According to mBJ, monoclinic zirconium oxide (sheared by +4.5% between the [100] and [010] axes) has a computed smallest direct gap of 4.754 eV. As measured, unstrained ZrO2 (monoclinic, P21/c) has a smallest direct gap of 5.3 eV (electron energy loss spectroscopy). According to HSE06, orthorhombic NaK<sub>3</sub>ZrSe<sub>2</sub>S<sub>2</sub> [#35] has a computed smallest direct gap of 3.424 eV and a median optical transition energy E<sub>med</sub> of 6.454 eV. According to r2SCAN0, monoclinic silver metagermanate [#9] has a computed smallest direct gap of 2.932 eV. According to mBJ, tetragonal ordered Ga<sub>0.6</sub>Al<sub>0.4</sub>P<sub>0.4</sub>Sb<sub>0.6</sub> [#119] (sheared by +4.5% between the [110] and [001] axes) has a computed smallest direct gap of 0.857 eV. According to HSE06, trigonal Sn<sub>2</sub>As<sub>2</sub>Te<sub>5</sub> [#164] (biaxial ε<sub>∥</sub> = -1%, (0001) plane) (remark: doubtful) has a computed smallest direct gap of 0.318 eV. According to WC, delafossite AgAlO2 [R-3m] (-1.5% uniaxial strain along [11-20]) has a computed smallest direct gap of 2.856 eV. According to HSE06, trigonal magnesium orthosilicate [#164] (biaxial ε<sub>∥</sub> = -1.6%, (0001) plane) has a computed smallest direct gap of 6.827 eV, a hole effective mass (harmonic mean over directions) of 3.537 mₑ, a strain energy of 4.539 meV atom⁻¹ and a mean in-plane stress (negative in compression) of -4.194 GPa. When unstrained Mg2SiO4 (forsterite, Pnma) is measured, the band gap is 8.7 eV (300 K, normal-incidence specular reflectance). According to HSE06+D3, monoclinic C<sub>12</sub>H<sub>14</sub>N<sub>2</sub>O<sub>2</sub>Te<sub>4</sub> [#14] has a computed smallest direct gap of 1.272 eV. According to B1WC, trigonal Ba<sub>3</sub>Y<sub>2</sub>MoO<sub>9</sub> [#164] has a computed smallest direct gap of 3.339 eV. At the HSE06+D3 level, triclinic C<sub>6</sub>H<sub>4</sub>F<sub>4</sub>Br<sub>2</sub>As<sub>2</sub> [#2] shows a computed smallest direct gap of 3.099 eV and a hole effective mass (harmonic mean over directions) of 2.698 mₑ. According to HSE06, orthorhombic GaAl<sub>2</sub>N<sub>3</sub> [#38] (in the unit cell of InAl<sub>2</sub>N<sub>3</sub>) has a computed smallest direct gap of 2.622 eV. As measured, GaAl2N3 (alloy, P63mc) has a band gap of 4.87 eV (film, optical transmittance and reflectance). According to LDA, trigonal Ti<sub>2</sub>SnPtS<sub>8</sub> [#156] (biaxial ε<sub>∥</sub> = -1.6%, (0001) plane) (remark: doubtful: the gap is so narrow that the bands may be crossed or inverted) has a computed smallest direct gap of 0.366 eV. According to RS-DDH, tetragonal KLaI<sub>4</sub> [#123] has a computed smallest direct gap of 3.900 eV. According to HLE17, rhombohedral Pb<sub>4</sub>CdS<sub>2</sub>Se<sub>3</sub> [#160] (P = 2 GPa) has a computed smallest direct gap of 1.140 eV. At the B1WC level, chalcopyrite copper gallium disulfide (biaxial ε<sub>∥</sub> = -3.6%, (110) plane) shows a computed smallest direct gap of 2.201 eV. When unstrained CuGaS2 (chalcopyrite, I-42d) is measured, the band gap is 2.43 eV (direct). According to HSE12s, C10H7N3 [P-1] (+2.4% biaxial strain in the (010) plane) has a computed smallest direct gap of 3.166 eV. At the DD-RSH-CAM level, tetragonal Ba<sub>2</sub>AlO<sub>3</sub>Br [#129] shows a computed smallest direct gap of 6.067 eV. At the DD-PBE0 level, C4Cl3CoO4Si [R3] (+1.5% uniaxial strain along [11-20], other dimensions held) shows a computed smallest direct gap of 7.506 eV. At the optB88-vdW level, orthorhombic GeBi<sub>2</sub>S<sub>2</sub>Te<sub>2</sub> [#25] (P = 2 GPa) (remark: doubtful: the gap is so narrow that the bands may be crossed or inverted) shows a computed smallest direct gap of 0.132 eV. According to HSE06, rhombohedral In<sub>3</sub>VO<sub>7</sub> [#160] (biaxial ε<sub>∥</sub> = +2%, (0001) plane) has a computed smallest direct gap of 4.315 eV, a strain energy of 3.163 meV atom⁻¹ and a mean in-plane stress (negative in compression) of 1.958 GPa. At the HSE06 level, tetragonal ordered Zr<sub>0.5</sub>Ti<sub>0.5</sub>GeO<sub>4</sub> [#82] (biaxial ε<sub>∥</sub> = +1.2%, (001) plane) shows a computed smallest direct gap of 4.304 eV, a hole effective mass (harmonic mean over directions) of 0.966 mₑ, a strain energy of 4.377 meV atom⁻¹ and a mean in-plane stress (negative in compression) of 5.842 GPa. According to r2SCAN0, orthorhombic TlPbBr<sub>3</sub> [#62] has a computed smallest direct gap of 4.473 eV. According to HSE06, trigonal yttrium titanium tantalate [#163] has a computed smallest direct gap of 5.085 eV. According to r2SCAN+D3(BJ), triclinic CH<sub>3</sub>N<sub>3</sub>O<sub>2</sub>Se [#2] (P = 6 GPa) has a computed smallest direct gap of 3.894 eV. According to LDA, orthorhombic ordered CdS<sub>0.6</sub>Te<sub>0.4</sub> [#44] has a computed smallest direct gap of 0.162 eV. According to DD-r2SCANH, monoclinic lanthanum disilicate [#12] has a computed smallest direct gap of 7.766 eV. At the PBEsol level, rhombohedral Be<sub>2</sub>Mg<sub>3</sub>Se<sub>2</sub>Te<sub>3</sub> [#160] shows a computed smallest direct gap of 1.328 eV. At the GW (G0W0 from r2SCAN) level, rhombohedral TiRuO<sub>3</sub> [#161] shows a computed smallest direct gap of 0.987 eV. At the HSE06+D3 level, AlTe2 [P-1] shows a computed smallest direct gap of 1.008 eV, an isotropic shear modulus μ (Hill approximation) of 9.15 GPa, an E<sub>VRH</sub> of 22.38 GPa and a Voigt-Reuss-Hill Poisson ratio ν<sub>VRH</sub> of 0.223. According to MS1, chalcopyrite copper gallium telluride (+1% [110] uniaxial strain) has a computed smallest direct gap of 0.428 eV. Experiment gives CuGaTe2 (I-42d) a band gap of 1.24 eV (300 K, p-type). According to optB88-vdW, monoclinic C<sub>5</sub>H<sub>5</sub>Cl<sub>3</sub>Ti [#11] (P = 2 GPa) has a computed smallest direct gap of 2.452 eV. At the PBEsol level, Cd3ZnSeTe3 [P3m1] shows a computed smallest direct gap of 0.376 eV.